DFT results

trigonal AlB2N2P (space group P3m1, trigonal); DFT-PBE; computed energy band gap 0.78 eV
tetragonal TiPbO3 (space group P4mm, tetragonal); HSEsol; computed energy band gap 3.14 eV
tetragonal Pb3Si (space group P-4m2, tetragonal), at the lattice parameters of Sn3Si; DFT-PBEsol; computed energy band gap 0.00 eV
hexagonal YbC6 (space group P63/mmc, hexagonal), under biaxial strain of -2.25% in the (0001) plane; DFT-PBEsol; computed energy band gap 0.00 eV; vs experimental value: unstrained YbC6 (P63/mmc): band gap = 0 eV (a metal, no gap)
Pb2HfTiO6 (space group Fm-3m), +2.4% uniaxial strain along [110], other dimensions held; mBJ; computed energy band gap 3.05 eV
Li3InGa2S6, sheet; DFT-HSE06; computed energy band gap 3.57 eV
LuGa2AlO6 (space group R3); HSE06@PBE; computed energy band gap 5.11 eV
Cu2GaAlSe4 (space group I-4); rSCAN; computed energy band gap 0.76 eV; vs experimental value: CuAl0.5Ga0.5Se2 (alloy): band gap = 2.21 eV (single crystal, 10 K, from A exciton series, wavelength-modulated reflectivity)
GaAs; GW (G0W0 from PBE); computed energy band gap 0.94 eV; vs experimental value: band gap = 1.35 eV (cubic)
zinc blende BeSe; RPBE; computed energy band gap 2.85 eV; vs experimental value: band gap = 4.3 eV (adamantine, 300 K)
BiSbSe3, nanosheet; HSEsol; computed energy band gap 1.00 eV
Zn2GaAl3O8 (space group Cm); PBE0@PBE; computed energy band gap 4.82 eV
cubic Ti4CuLiS8 (space group F-43m, cubic), +1% [111] uniaxial strain; GFN1-xTB (tight binding); computed energy band gap 0.00 eV
trigonal CdZn4MgO6 (space group P3m1, trigonal), under biaxial strain of +0.8% in the (0001) plane; HSE06@PBE; computed energy band gap 1.90 eV
cubic NiNa2F6 (space group Fm-3m, cubic); DFT-r2SCAN; computed energy band gap 2.25 eV
ZrWN2 (space group P-3m1); DFT (LDA); computed energy band gap 0.00 eV